Calculated properties

[PET-MAD-S 1.6 (machine-learned potential)] ordered Ba₀.₅Sr₀.₅Si₂ (C222₁, #20): average volume per atom = 24.3 Å^3/atom
[PET-MAD-S 1.6 (machine-learned potential)] diamond-cubic Ge (Fd-3m): average volume per atom = 23.0 Å^3/atom; vs lab value: volume = 22.64 Å³/atom (298 K, diffraction)
[DFT-PBE] tetragonal strontium magnesium molybdate: average volume per atom = 12.9 Å^3/atom; vs lab value: Sr2MgMoO6 (P-1): volume = 12.27 Å³/atom (diffraction)
[PBE+D3(BJ)] Al₅Ga₃Te₃Se₃S₂ (Pm, #6): average volume per atom = 25.8 Å^3/atom
[GFN1-xTB (tight binding)] zinc-blende aluminum phosphide (F4̄3m, #216): average volume per atom = 21.5 Å^3/atom
[DFT-PBE] Ca₈Bi₃SbO₂ (Amm2, #38): average volume per atom = 26.8 Å^3/atom
[DFT-PBEsol] RbKBa5Sr (Amm2): average volume per atom = 61.9 Å^3/atom
[CHGNet 0.3.0 (machine-learned potential)] NiPt (C2/m, #12): average volume per atom = 13.3 Å^3/atom